Computed values

With WC, we obtain for NaLiHfTeO6 [R3] an electron effective mass m* of 0.61 m_0.
Calculations on CdPb4Se5 [I4/mmm] (+2% biaxial strain in the (110) plane, other dimensions held) with MACE-MPA-0 (machine-learned potential) yield a total energy per atom referenced to zero strain of 6.564 meV/atom and a half-trace of the in-plane stress tensor (compression negative) of 1.623 GPa.
Calculations on Ta2Ir5RuGe4 [I4/mmm] with HSE06 yield an atomic volume of 14 Å^3/atom.
Calculations on BiAlF6 [R-3] with HSE06 (remark: doubtful: it includes the strain energy of another functional's geometry) yield a formation energy of -3.1 eV atom⁻¹.
Calculations on InGa6As5Bi2 [Imm2] with HSE06 yield a calculated band gap Eg of 0.0 eV.
Calculations on LaCsSeTe [R3m] with PET-OMat-S (machine-learned potential) yield a lowest ω_opt(Γ) (< 0 if imaginary) of 47.10 cm-1.
With PBEsol, we obtain for Zn2Pb2SSe2Te [Amm2] a formation energy of -0.4 eV atom⁻¹.
With PBEsol, we obtain for HfTi3Si2C6 [P3m1] (+1.6% uniaxial strain parallel to [11-20]) (remark: doubtful) a reciprocal of the direction-averaged inverse hole effective mass of 2.305 m_0.
Calculations on cubic perovskite sodium tantalate with r²SCAN yield an atomic volume of 12 Å^3/atom. Experimentally, NaTaO3 (Pm-3m) has a volume of 12.15 Å³/atom (diffraction).
With optB88-vdW, we obtain for CsK2Au3C6 [C2/m] (remark: doubtful: it includes the strain energy of another functional's geometry) a formation energy of 0.1 eV atom⁻¹.
With r²SCAN, we obtain for Nb2PtPd3 [Pmm2] a cell length a of 2.825 angstrom, a unit cell dimension b of 3.938 angstrom, a lattice constant c of 8.445 angstrom, a mass density of 12.38 g cm⁻³, an average nearest-neighbor distance of 2.788 angstrom and a shortest bond length from Pt to its first coordination sphere of 2.789 angstrom.
Calculations on MoFe2B4 [Immm] (+1% (001) biaxial strain) with r²SCAN yield an atomic volume of 8 Å^3/atom. Experiment gives unstrained MoFe2B4 (Immm) a volume of 8.47 Å³/atom (diffraction).
With rev-vdW-DF2, we obtain for TaSn3S8 [P-3m1] (-1.5% (0001) biaxial strain) an atomic volume of 22 Å^3/atom.
With AM05, we obtain for beta-tungsten (remark: doubtful) a N(E) within ~0.2 eV of EF of 0.358 states/eV per atom.
With HSE06+D3(BJ), we obtain for W3VS7Te [P3m1] (ferromagnetic) a magnetization M of 0.1 Bohr magnetons per atom.
With PET-OMat-S (machine-learned potential), we obtain for Hg2Ge2SeS [Pmm2] (remark: doubtful: it relaxed to a cell whose proportions differ from the given one's by over 8%) an atomic volume of 28 Å^3/atom.
Calculations on indium bismuthide [I4/m] with r²SCAN yield a N(E) within ~0.2 eV of EF of 0.491 states/eV per atom.
With PBEsol, we obtain for Ga6PAs5 [R3] a formation energy of -0.3 eV atom⁻¹.
Calculations on C18H16S2 [P21/c] with HSE06+D3(BJ) yield a calculated minimum direct band gap of 3.521 eV.
Calculations on MgAg2TeSe4 [P2/m] with WC (remark: doubtful: it includes the strain energy of another functional's geometry) yield a total energy minus that of the Imma configuration in which 46% of pairs are unlike of 0.323 meV/atom.
Calculations on CoAg [R-3m] (ferromagnetic) with HSE06 (remark: doubtful: the cells may be in different spin or electronic states, so their differences needn't come from the stated change) yield a N(E) within ~0.4 eV of EF of 0.475 states/eV per atom and a largest local magnetic moment (spin contribution) of 2.217 μ_B.
With PBEsol, we obtain for PbTeWO6 [P3] an elastic stiffness constant C33 of 46.14 GPa, an elastic stiffness constant C44 of 29.37 GPa, a ν (Hill average) of 0.266, a longitudinal sound velocity vl (polycrystalline) of 3.498 km s⁻¹, an isotropic aggregate VS of 1.974 km s⁻¹ and a Debye temperature derived from elastic moduli of 265.4 K.
With rVV10, we obtain for C9H8BrNO [P-1] (at 8 GPa) a lowest ω_opt(Γ) (< 0 if imaginary) of 81.22 cm-1.
Calculations on Mo2Ru3Co3 [Amm2] with PBEsol yield a N(E) within ~0.2 eV of EF of 0.863 states/eV per atom.